Calculated properties

Tl2CdZnF6 (space group P4/mmm, No. 123) (at 2 GPa) was studied in PBEsol, where its cell volume per atom equals 15 Å3/atom.
Within MACE-MPA-0 (machine-learned potential), BaIn2O4 (space group Fd-3m, No. 227) (at 1.5 GPa) is found to have a cell volume per atom of 17 Å3/atom. Experiment gives BaIn2O4 (P21/c) at ambient pressure a volume of 14.68 Å³/atom (diffraction).
Within HSE06, L12 VRh3 (+2.4% uniaxial strain along [001]) is found to have a cell volume per atom of 13 Å3/atom. In the lab, unstrained VRh3 (Pm-3m) shows a volume of 13.55 Å³/atom (diffraction).
Within PBEsol, AgSnSb2 (space group Cmmm, No. 65) is found to have a cell volume per atom of 25 Å3/atom.
WSe3 (space group Pm-3m, No. 221) was studied in HSE12, where its cell volume per atom equals 29 Å3/atom.
Within r2SCAN+D3(BJ)-ATM, O (space group P4_2/mnm, No. 136) (at 1.5 GPa) is found to have a cell volume per atom of 15 Å3/atom.
WF3 (space group C2/m) was studied in rVV10, where its cell volume per atom equals 12 Å3/atom.
Within r²SCAN, CdMgZnSSe2 (space group Cc, No. 9) (-0.75% uniaxial strain along [010]) is found to have a cell volume per atom of 25 Å3/atom.
MgPrZn (space group P-62m, No. 189) was studied in PBEsol, where its cell volume per atom equals 23 Å3/atom.
Within PET-OMat-S (machine-learned potential), PtAu2Zn (space group P4mm, No. 99) is found to have a cell volume per atom of 16 Å3/atom.
In2GaP2Sb (space group I-4m2, No. 119) was studied in PET-OMat-S (machine-learned potential), where its cell volume per atom equals 27 Å3/atom.
CaNi4AsP2 (space group P4/mmm) was studied in r²SCAN, where its cell volume per atom equals 14 Å3/atom.